Computed values

GLLB-SC gives Al$_{2}$GaN$_{3}$ (P3m1, #156) (biaxially strained by -2% in the (0001) plane) a hole mass (harmonic mean over directions) of 0.728 m_e. GGA-PBE predicts that Ga$_{2}$LuYO$_{6}$ (I$\bar{4}$2m, #121) (under 2.5 GPa) has a change in volume of -1.406 %. rSCAN gives a sheet of FeScCl$_{6}$ (+2% equibiaxial in-plane strain) an ionization potential of 8.05 eV. GGA-PBEsol gives WNbO$_{4}$ (Cmmm, #65) (uniaxially strained by -1.5% along [100]) a longest distance from W to its first shell of neighbours of 2.039 Å and a mean transverse strain of 0.314 %. GGA-PBEsol gives BeGeCTe (I2$_{1}$2$_{1}$2$_{1}$, #24) (biaxially strained by +3% in the (010) plane) a theoretical band gap of 0.00 eV. GFN1-xTB (tight binding) predicts that ordered Si$_{3.5}$Ge$_{1.5}$C$_{2}$ (R3m, #160) (under 1 GPa) has a density of states within about 0.4 eV of the Fermi level of 0.261 states/eV per atom. GGA-PBEsol predicts that Ni$_{2}$PtTiSi$_{4}$ (Pm, #6) has a density of states within about 0.2 eV of the Fermi level of 0.478 states/eV per atom. GGA-PBEsol gives LiInO (P4/mmm, #123) a density of states within about 0.2 eV of the Fermi level of 0.155 states/eV per atom and a mean Fermi velocity of 7.628 10⁵ m/s. LDA gives MoLiP$_{2}$O$_{8}$ (P2$_{1}$/c, #14) (uniaxially strained by -3% along [100]) a largest spin moment on one atom of 0.768 μB. PET-OMAD-S (machine-learned potential) predicts that Ag2PbSnTe4 (I-4) (remark: without LO-TO splitting) has a top optical phonon of 166 cm⁻¹. LDA (VWN) gives Co$_{5}$Pd (P$\bar{6}$m2, #187) a net moment of 1.42 μB per atom. PBE0 gives GeZnSSe (P$\bar{6}$m2, #187) a theoretical smallest direct gap of 1.739 eV. LAK predicts that Co$_{7}$Ti$_{4}$Ge$_{3}$Si$_{3}$ (R3m, #160) (under 4 GPa) has a density of states within about 0.4 eV of the Fermi level of 0.731 states/eV per atom. HSE06@PBE predicts that Cd$_{2}$MgS$_{3}$ (P6$_{3}$mc, #186) has a theoretical band gap of 2.57 eV. GGA-PBEsol predicts that ordered Ge$_{0.25}$Si$_{0.75}$ (P3m1, #156) (remark: without LO-TO splitting) has a top optical phonon of 490 cm⁻¹. In the lab, Ge0.25Si0.75 (diamond-type random alloy, Fd-3m) shows a highest zone-centre phonon of 502 cm⁻¹ (film, 300 K, Raman scattering). GGA-PBEsol gives AlGaIn2O4 (P-3m1) a theoretical band gap of 0.00 eV. MACE-MPA-0 (machine-learned potential) predicts that InCu$_{2}$BiO$_{4}$ (P2/m, #10) has a shear modulus (Hill average) of 27.36 GPa, a Young's modulus (Hill average) of 74.94 GPa, a Poisson's ratio (Hill average) of 0.369, a longitudinal speed of sound in a polycrystal of 4.411 km/s, a transverse speed of sound in a polycrystal of 2.007 km/s and an elastic Debye temperature of 268.8 K. LAK predicts that In$_{2}$Sn$_{2}$Ni$_{3}$ (C2/m, #12) (remark: doubtful: it includes the strain energy of another functional's geometry) has an energy of formation of -0.05 eV per atom. GGA-PBEsol gives WTaSi$_{4}$ (Cmmm, #65) (remark: without LO-TO splitting) a top optical phonon of 404 cm⁻¹. GGA-PBE predicts that anatase TiO$_{2}$ (I4$_{1}$/amd, #141) has a volume of 11.7 Å³ per atom. Measurements on TiO2 (I41/amd) find a volume of 11.37 Å³/atom (298 K, diffraction). r2SCAN+rVV10 gives GeSiCSn (R3m, #160) a lattice constant a of 3.332 Å, a lattice constant c of 45.21 Å, a density of 5.305 g/cm³ and a mean distance to the nearest neighbour of 2.135 Å. GGA-PBEsol gives LiGaGe (P63mc) (+2% biaxial strain in the (0001) plane, other dimensions held) a theoretical band gap of 0.00 eV. PET-MAD-S 1.6 (machine-learned potential) predicts that ZnSiN$_{2}$ (P3m1, #156) (under +1.5% shear between [11$\bar{2}$0] and [1$\bar{1}$00]) has an energy relative to the unstrained cell of 0.767 meV/atom and a shear stress of 1.588 GPa. GGA-PBEsol gives Ni3Sn (Fm-3m) a density of states within about 0.2 eV of the Fermi level of 0.677 states/eV per atom and a mean Fermi velocity of 4.812 10⁵ m/s.